{"compound": "TiS2", "space_group": "R-3m", "system": "at 4 GPa", "method": "r2SCAN+D3(BJ)", "V/N [Å^3/atom]": 19.0, "measured": "TiS2 (C2/m) at ambient pressure: volume 39.12 Å³/atom (diffraction)"}
{"compound": "CoPtNi2Si4", "space_group": "I4mm", "system": "-1.2% (001) biaxial strain", "method": "PBEsol", "V/N [Å^3/atom]": 11.8}
{"compound": "Ag5Al4", "space_group": "P-1", "system": "uniaxial strain ∥ [001]: -0.75%", "method": "EAM (force field)", "V/N [Å^3/atom]": 16.8}
{"compound": "CaLaPd2Si4", "space_group": "Amm2", "method": "r2SCAN+rVV10", "V/N [Å^3/atom]": 19.0}
{"compound": "Ca2Ge4Se3S3", "space_group": "P2/m", "method": "HSE06", "V/N [Å^3/atom]": 22.6}
{"compound": "Ti3Ag3Pt2", "space_group": "R-3m", "method": "EAM (force field)", "V/N [Å^3/atom]": 16.5}
{"compound": "Ba2Cu3O5", "space_group": "Cmmm", "method": "PET-OMat-S (machine-learned potential)", "V/N [Å^3/atom]": 15.5}
{"compound": "Sr2FeNbO6", "space_group": "C2/m", "method": "BLYP", "remark": "not the ground state", "V/N [Å^3/atom]": 13.3}
{"compound": "As2O5", "space_group": "C2/c", "method": "PBEsol", "V/N [Å^3/atom]": 11.5, "measured": "As2O5 (P212121): volume 12.07 Å³/atom (diffraction)"}
{"compound": "Ti6NbAl5", "space_group": "P2/m", "system": "pressure: 16 GPa", "method": "PBEsol", "V/N [Å^3/atom]": 14.4}
{"compound": "Ti4O5", "space_group": "I4/m", "system": "uniaxial strain ∥ [001]: +1%", "method": "HSE06", "V/N [Å^3/atom]": 9.9}
{"compound": "θ-Al2O3", "space_group": "C2/m", "system": "uniaxial strain ∥ [100]: +2.4%", "method": "PBEsol", "V/N [Å^3/atom]": 9.5, "measured": "unstrained Al2O3 (C2/m): volume 9.37 Å³/atom (diffraction)"}